PET-OMat-S (machine-learned potential) gives ZnAl₂Se₄ (zinc aluminum selenide) in P4̄2m an atomic volume of 24.6 A^3/atom. When ZnAl2Se4 (I-4) is measured, the volume is 23.58 Å³/atom (diffraction).
r²SCAN gives the Nb-W compound NbW₃ in Immm a D_calc of 16.38 g/cm³, an average nearest-neighbor distance ⟨d_NN⟩ of 2.754 Å, an a of 3.192 Å, a length of lattice vector b of 4.520 Å, a cell parameter along the c axis of 9.058 Å and a mean bond length between the Nb site and its 8 nearest neighbours of 2.779 Å.
r²SCAN predicts that MgCd₂Hg₂Se₅ (magnesium cadmium mercury selenide) in I4̄m2 (remark: without LO-TO splitting) has an ω_max(Γ) of 294 cm^-1.
GW (G0W0@r2SCAN) predicts that MgSnO₃ (magnesium tin oxide) in P2₁/m (at the lattice parameters of MgGeO₃) has a computed minimum direct energy gap of 3.876 eV.
r²SCAN predicts that YIn₂AlN₄ (yttrium indium aluminum nitride) in I4̄ (at the lattice parameters of ScIn₂AlN₄) has an average nearest-neighbor distance ⟨d_NN⟩ of 1.980 Å and a mean bond length between the Y site and its 4 nearest neighbours of 2.201 Å.
r²SCAN gives RbMgScCl6 in P312 a lowest zone-center optical phonon frequency (negative if imaginary) of 60.80 cm^-1, an average high-frequency dielectric constant of 2.561, an isotropically averaged refractive index n(λ → ∞) of 1.600 and a birefringence (n_e − n_o) of -0.088.
LDA gives TlIn₄I₅ (thallium indium iodide) in Immm a computed energy gap of 0.92 eV.
GFN1-xTB (tight binding) gives Zr₃S₂Se₄ in P3̄m1 (+2% biaxial strain parallel to (0001), zero out-of-plane strain) (remark: doubtful: it relaxed to a cell whose proportions differ from the given one's by over 8%) a lowest zone-center optical phonon frequency (negative if imaginary) of 17.70 cm^-1.
LDA (VWN) predicts that gray As in R-3m (-1% uniaxial strain along [11-20]) has a D(E) averaged from about 0.2 eV below to about 0.2 eV above E_F of 0.104 states/eV per atom.
r²SCAN gives CaMgFe₄O₆ (calcium magnesium iron oxide) in C2/m (remark: doubtful: the cell is unstable against strain in DFT) a bulk elastic modulus of 156 GPa.
B1WC gives ZnSiAs₂ in Pna2₁ a computed energy gap of 1.82 eV. As measured, ZnSiAs2 (I-42d) has a band gap of 1.7 eV.
PBEsol predicts that SrAg₂O₂ (strontium silver oxide) in P3̄m1 has a computed energy gap of 0.00 eV.